DFT results

- HfSc2BaO6 [No. 146]: OFR2 volume 13 Å³ per atom
- PtAuCaGe2 [No. 119]: DFT (PBEsol) volume 19 Å³ per atom
- LT-PtTiGe, under biaxial strain of -3% in the (110) plane: DFT (PBEsol) volume 17 Å³ per atom
- ordered Hg0.4Mg0.6S0.4Te0.6 [No. 44]: DFT (PBEsol) volume 29 Å³ per atom
- CuSbAs2 [No. 122]: HISS volume 24 Å³ per atom
- rock-salt InN [Fm-3m], -1% uniaxial strain along [111]: DFT-LDA volume 12 Å³ per atom [experiment: unstrained InN (P63mc): volume 15.39 Å³/atom (diffraction)]
- AuPd2Mg [No. 12]: PET-OMAD-S (machine-learned potential) volume 15 Å³ per atom
- ordered WS1.5Te0.25Se0.25 [No. 8]: r²SCAN+D3(BJ) volume 19 Å³ per atom